[GGA-PBE] platinum ditelluride (P-3m1) (remark: doubtful: it includes the strain energy of another functional's geometry): E_form = -0.38 eV/atom [observed: formation enthalpy = -81 kJ/mol (powder, 298.15 K, calorimetry)]
[PBE+U] La2FeCoO6 (P21/c): E_form = -2.75 eV/atom
[LDA] In2GaAl3P6 (Cm): E_form = -0.42 eV/atom
[LAK] 51R-SiC (R3m) (remark: doubtful: it includes the strain energy of another functional's geometry): E_form = -0.30 eV/atom [observed: SiC (3C, F-43m): formation enthalpy = -62.7 kJ/mol, or -0.325 eV/atom (298 K)]
[MACE-MPA-0+D3(BJ) (machine-learned potential)] GdYO3 (P3m1): E_form = -3.72 eV/atom
[GGA-PBEsol] ordered PbS0.5Se0.5 (P3m1): E_form = -0.42 eV/atom
[PBE+U] NiNbO2F2 (C2/c): E_form = -2.45 eV/atom
[LDA] Pb2ZrSnO6 (Pmm2): E_form = -2.28 eV/atom
[PET-OMat-S (machine-learned potential)] BaFe2S3 (Cmcm): E_form = -1.00 eV/atom
[r²SCAN] Na2PdBr3Cl (Amm2): E_form = -1.32 eV/atom
[GGA-PBEsol] ordered GeSe0.4Te0.6 (R-3m): E_form = -0.14 eV/atom
[revPBE] CoAl4 (I4/m) (remark: doubtful: it includes the strain energy of another functional's geometry): E_form = -0.15 eV/atom [observed: CoAl4 (γ): formation enthalpy = -161 kJ/mol]
[SevenNet-0+D3(BJ) (machine-learned potential)] YSc4InN6 (Cm): E_form = -1.70 eV/atom
[rVV10] LiMo3Se6 (P-3m1) (remark: doubtful: it includes the strain energy of another functional's geometry): E_form = -0.41 eV/atom
[GGA-PBEsol] monoclinic HfO2 (P21/c): E_form = -3.74 eV/atom [observed: formation enthalpy = -1113 kJ/mol (monoclinic, 298 K)]
[PBE+D2] 2H-Si0.5Ge0.5 (remark: doubtful: it includes the strain energy of another functional's geometry): E_form = 0.05 eV/atom
[r²SCAN] ordered PbTi0.5Hf0.5O3 (I4mm) (remark: doubtful: it includes the strain energy of another functional's geometry): E_form = -2.73 eV/atom
[GGA-PBEsol] Mn2Fe4CdSn (R-3m) (remark: doubtful: it includes the strain energy of another functional's geometry): E_form = 0.34 eV/atom
[GGA-PBE] silver(I) telluride (I4/mmm) (remark: doubtful: it includes the strain energy of another functional's geometry): E_form = 0.00 eV/atom [observed: Ag2Te (P21/c): formation enthalpy = -37.3 kJ/mol]
[GGA-PBEsol] B2NP (Cm): E_form = -0.40 eV/atom
[GGA-PBE] In2GaSb3 (Imm2) (remark: doubtful: it includes the strain energy of another functional's geometry): E_form = -0.13 eV/atom
[GGA-PBE] lithium bismuthate (R-3c): E_form = -1.19 eV/atom
[LDA] RuCoB2 (P21/m) (remark: doubtful: it includes the strain energy of another functional's geometry): E_form = -0.34 eV/atom
[RPBE+SOC] GeSb2Se4, ultrathin sheet: E_form = -0.18 eV/atom
[GGA-PBE] NiCu (P-6m2): E_form = 0.03 eV/atom
[GGA-PBEsol] rock-salt HgTe (Fm-3m): E_form = -0.06 eV/atom [observed: HgTe (cubic, F-43m): formation enthalpy = -32.2 kJ/mol (298 K)]
[SevenNet-l3i5 (machine-learned potential)] fluorite-type silicon dioxide (Fm-3m): E_form = -1.53 eV/atom [observed: SiO2 (phase not stated): formation enthalpy = -908.3 kJ/mol (298 K)]
[GGA-PBE] dimanganese phosphide (P-62m), in the ferromagnetic phase: E_form = -0.51 eV/atom
[WC] HgZn3S3Se (P3m1): E_form = -0.61 eV/atom
[MACE-MPA-0+D3(BJ) (machine-learned potential)] Mg2SnSiO6 (Cm): E_form = -2.49 eV/atom
[GGA-PBE] W6Mn11B5 (C2/m): E_form = -0.19 eV/atom
[GGA-PBEsol] HfZrO4 (Cmmm) (remark: doubtful: it includes the strain energy of another functional's geometry): E_form = -3.51 eV/atom